DFT results

| Formula | Symmetry | System | observed | Theory | Remark | Result |
|---|---|---|---|---|---|---|
| ordered Hf0.5Ti0.5Ni | - | (11-20) surface slab, ≈8-Å-thick layer with the outermost Ni substituted by Pt, indices in the ordered crystal's lattice basis | - | DFT-PBEsol | - | average nearest-neighbour interatomic distance 2.530 angstrom; separation of the outermost nuclei along the surface normal 6.479 angstrom; substituent–host NN distance in the slab 2.579 angstrom |
| AgCuSn | F-43m | (110) facet, 8.6 Å thick film | - | DFT-PBEsol | - | surface formation energy 0.93 J m⁻² |
| FeCo8Ni3 | P-31m | (10-10) surface, 3.7 Å film | - | MEAM (force field) | - | surface formation energy 2.11 J m⁻² |
| ordered CdSn0.5Si0.5P2 | I-4 | (100) facet, 11.5 Å thick film | - | DFT-PBEsol | - | EA 4.18 eV |
| Zr2MnIr2NiAl2 | P-4m2 | - | - | DFT (r2SCAN) | - | a-axis lattice constant 4.388 angstrom; c 6.228 angstrom |
| TiTaW6 | P4/mmm | Bi(Ta), 1 of 4 replaced | - | OFR2 | - | density of electronic states g(E) within roughly 0.4 eV on either side of the Fermi level 0.615 states/eV per atom |
| zinc-blende CdSe | - | (110) facet, 10.8 Å thick film | CdSe (phase not stated): ionisation energy = 6.62 eV (single crystal, (110) face, 1x1 surface) | DFT (r2SCAN) | - | E_vac − E_VBM 5.95 eV |
| Ti2MnFeRh2Al2 | P-4m2 | neutral V(Mn), 32-atom supercell | - | DFT-PBEsol | - | density of electronic states g(E) within roughly 0.4 eV on either side of the Fermi level 0.558 states/eV per atom; spin polarization P close to the Fermi level -34.42 %; M_tot per cell 3.169 Bohr magnetons; highest spin magnetic moment among all atomic sites 2.520 Bohr magnetons |
| beta-Ge3N4 | P6_3/m | - | - | DD-RSH-CAM | - | calculated largest spacing between adjacent energy levels near the Fermi level 4.491 eV; calculated E_LUMO − E_HOMO 4.491 eV |
| V5BGe3 | P6_3/mcm | - | - | OFR2 | - | density of electronic states g(E) within roughly 0.4 eV on either side of the Fermi level 0.729 states/eV per atom |
| Ni2AuGa | - | (100) film, about 9 Å thick (on the ordered crystal's own axes), with Pd for the outermost Ni | - | optB88-vdW | - | WF 4.52 eV |
| Ti2WCu | P4/mmm | neutral W(Ti), 32-atom supercell | - | r2SCAN+rVV10 | - | density of electronic states g(E) within roughly 0.4 eV on either side of the Fermi level 0.928 states/eV per atom |
| Sr2AlO4 | I4/mmm | (100) facet, 9.4 Å thick film | - | DFT (r2SCAN) | - | surface formation energy 1.11 J m⁻² |
| TiAuZnGa | P-1 | - | - | hybrid DFT (HSE06) | - | cell volume per atom 15.8 Å3/atom |
| CsAgO | I4/mmm | - | a = 10.243, c = 6.168 Å (diffraction); CsAgO (KAgO type, I-4): density = 5.1 g/cm³ (directly measured density) | hybrid DFT (HSE06) | - | a-axis lattice constant 10.36 angstrom; c 6.223 angstrom; theoretical density 5.109 g/cm³; average nearest-neighbour interatomic distance 2.372 angstrom; avg. distance from Ag to its 2 NNs 2.054 angstrom |
| Mg4MnNi7 | Cmm2 | near configuration | - | hybrid DFT (HSE06) | doubtful: it includes the strain energy of another functional's geometry | binding energy Eb of the defect pair (negative for attraction) 2.429 eV |